Computed values

When the (010) surface of YInSe3 (P21/m) (8.3 Å film) is calculated with HSE12, the calculated Eg^dir is 2.778 eV.

When the (100) surface of CsCdInP2 (C2/m) (13.7 Å film) is calculated with HSE, the calculated Eg^dir is 1.416 eV.

When MgZn3SSe3 (No. 156) is calculated with HSE, the calculated Eg^dir is 2.671 eV.

Experiment gives InGa3N4 (alloy, P63mc) a band gap of 2.55 eV (film, 105 nm, 295 K, optical transmission). We ran HISS on famatinite-type InGa3N4(100) surface (9.3 Å film) and found that its calculated Eg^dir is 2.043 eV.